Computed values

Sr6Bi2ON [Fm-3m] by r²SCAN+rVV10 → 2p-projected electron count per N site in the occupied bands 4.9, centroid of the occupied N 2p PDOS (E_F = 0) -2.92 eV
RhZn2In [I4/mmm] by DFT (r2SCAN) → Rh 4d projected DOS at the Fermi level (states/eV per Rh atom) 0.42, Zn 3d projected DOS at the Fermi level (states/eV per Zn atom) 0.005, In 5s projected DOS at the Fermi level (states/eV per In atom) 0.10, In 5p projected DOS at the Fermi level (states/eV per In atom) 0.26
Eu4OI6 [P63mc] by r²SCAN+rVV10 → mean Bader charge on europium atoms 1.49 e, mean Bader charge on oxygen atoms -1.44 e, mean Bader charge on iodine atoms -0.75 e
Sc6AlBi2 [P-62m] by DFT (r2SCAN) → absorption cross section per particle volume (C_abs/V) for a small sphere immersed in water, 400 to 700 nm 16 μm²/μm³, absorption cross section per particle volume (C_abs/V) for a small sphere immersed in water, 700 to 1350 nm 4.7 μm²/μm³
YInMo2O8 [P-3m1] by r²SCAN+U shifted to the HSE06 gap → direct absorption edge (α = 1 μm⁻¹) 4.03 eV, theoretical absorption onset relative to the band gap 0.02 eV, direct absorption edge (α = 10 μm⁻¹) 4.39 eV, direct-transition absorption coefficient α(589 nm) 0.00 per μm, limiting efficiency of a 0.5-micrometre-thick solar cell based on the direct absorption spectrum 0.0 %
Ni3Zn2B [C2/m] by DFT (r2SCAN) → absorption cross section per particle volume (C_abs/V) for a small sphere immersed in water, 400 to 700 nm 20 μm²/μm³, absorption cross section per particle volume (C_abs/V) for a small sphere immersed in water, 700 to 1350 nm 5.9 μm²/μm³
Hf2RuRh [Pmma] by DFT (r2SCAN) → unscreened intraband plasma energy 5.11 eV, unscreened plasma energy (minimum over polarisation directions) 4.85 eV, lowest plasmon energy 12.43 eV, solar energy absorption of an opaque layer 45 %, visible light transmittance of a 10 nm film 34 %, width of the photon-energy range with hyperbolic dispersion 0.00 eV
BaMgPt [Pnma] by DFT (r2SCAN) → reflectance (λ = 450 nm) 34 %, reflectance (λ = 550 nm) 50 %, reflectance (λ = 633 nm) 58 %, reflectance (λ = 650 nm) 59 %
Na2SrMg(PO4)2 [C2/c] by DFT (r2SCAN) → V/N 12 Å³ per atom; vs observed: Na2SrMg(PO4)2 (P21/c): volume = 11.61 Å³/atom (diffraction)
Li3Y2NpSe6 [C2/m], 237Np Mössbauer spectrum by DFT (r2SCAN) → chemical isomer shift of neptunium with respect to NpAl2 23 mm/s
Rb2PaMoO6 [I4/mmm] by DFT (r2SCAN) → in-plane (ab) electron effective mass 1.9 m0, m_e* along c 1.1 m0
ScTiS [P4/nmm] by DFT (r2SCAN) → bulk elastic modulus 101 GPa
rock salt TbTe by r²SCAN+rVV10 → imaginary part of the dielectric constant due to interband transitions at 0.5 eV 3.6, imaginary part of the dielectric constant due to interband transitions at 0.75 eV 2.3, imaginary part of the dielectric constant due to interband transitions at 1 eV 1.7, imaginary part of the dielectric constant due to interband transitions at 1.25 eV 1.7, imaginary part of the dielectric constant due to interband transitions at 1.5 eV 1.8, imaginary part of the dielectric constant due to interband transitions at 2 eV 2.6
ZnAl2Te3Se [P1] by hybrid DFT (HSE06) → theoretical minimum direct band gap 2.54 eV, theoretical E_g^SOC 2.23 eV, theoretical direct band gap with SOC 2.32 eV
Co3Cr(PO4)4 [Pm] by r²SCAN+U → effective density of states at the valence band edge at 300 K 3.4e+20 cm^-3, splitting between the top valence band and the next same-spin band 0.02 eV, separation of the valence-band edges of the two spin channels 0.64 eV
ordered Zr2In0.5Al0.5C [P-6m2] by DFT (r2SCAN) → elastic stiffness constant C11 270 GPa, elastic stiffness constant C12 65.8 GPa, elastic stiffness constant C13 63.9 GPa, elastic stiffness constant C33 237 GPa, elastic stiffness constant C44 86.1 GPa
NaDyPd6O8 [Pm-3] by DFT (r2SCAN) → V/N 12 Å³ per atom
FeCo5Ga4 [P4/mmm] by DFT (r2SCAN) → G 96.2 GPa, modulus of elasticity 246 GPa, ν 0.28, density 8.98 g/cm^3, B 186 GPa, A_U 0.68
BiMgIrO6 [P-31c] by DFT (r2SCAN) → largest on-site spin moment (sphere-integrated) 0.82 μ_B
AlCrMoO6 [P42nm] by r²SCAN+U → V/N 10 Å³ per atom
Ag8BiSe6 [R-3] by DFT (r2SCAN) → mean imaginary part of the interband dielectric function from 800 to 2500 nm 1.7
C16 Zr2Ni [I4/mcm] by DFT (r2SCAN) → bulk elastic modulus 123 GPa; vs observed: bulk modulus = 119 GPa (CuAl2 type (C16), extrapolated to 0 K)
PtAg2 [P-3m1] by DFT (r2SCAN) → G 49.4 GPa, modulus of elasticity 134 GPa, ν 0.36, density 13.9 g/cm^3, B 154 GPa, A_U 1.5
WAs2 [Cmc21] by DFT (r2SCAN) → reflectance (λ = 450 nm) 47 %, reflectance (λ = 550 nm) 46 %, reflectance (λ = 633 nm) 49 %, reflectance (λ = 650 nm) 49 %
BaNiZnGa2 [P4/mmm] by DFT (r2SCAN) → real dielectric function ε_1(633 nm) 4.0, ε_2 at 633 nm 30
Ti4GaGeN2 [P-6m2] by DFT (r2SCAN) → λ at the reflectance dip 700 nm, R_min at the reflectivity dip 50 %
ordered SnI0.5Cl1.5 [C2/m] by r²SCAN+rVV10 → electron mass parallel to the b-axis 0.38 m0, effective mass of electrons at an angle of 22° to [101] 0.52 m0, effective mass of electrons at an angle of 4° to [10−1] 1.6 m0
Hf2Co3Ga4 [Fmmm] by DFT (r2SCAN) → 4p-projected electron count per Ga site in the occupied bands 2.3, centroid of the occupied Ga 4p PDOS (E_F = 0) -3.70 eV
Ti2MnIr [Fm-3m] by DFT (r2SCAN) → colour parameter L* 84, CIELAB a* -2, colour coordinate b* -1, C* (CIELAB color) 2
LuNi2Al3 [P6/mmm] by DFT (r2SCAN) → 3p-projected electron count per Al site in the occupied bands 2.4, centroid of the occupied Al 3p PDOS (E_F = 0) -3.65 eV
LiLuOSe [P4/nmm] by DFT (r2SCAN) → magnitude of C_Q(Lu) 1797 MHz, highest Lu NQR frequency 385 MHz, principal EFG component V_zz at the O site 0.54 ×10²¹ V/m², (V_xx − V_yy)/V_zz at the O site 0.00, magnitude of C_Q(O) 0.334 MHz, highest O NQR frequency 0.100 MHz
Nb2AuGa3 [P63/mmc] by DFT (r2SCAN) → 4d-projected electron count per Nb site in the occupied bands 4.3, centroid of the occupied Nb 4d PDOS (E_F = 0) -2.10 eV, 5d-projected electron count per Au site in the occupied bands 9.4, centroid of the occupied Au 5d PDOS (E_F = 0) -6.19 eV, 4s-projected electron count per Ga site in the occupied bands 0.9, centroid of the occupied Ga 4s PDOS (E_F = 0) -8.08 eV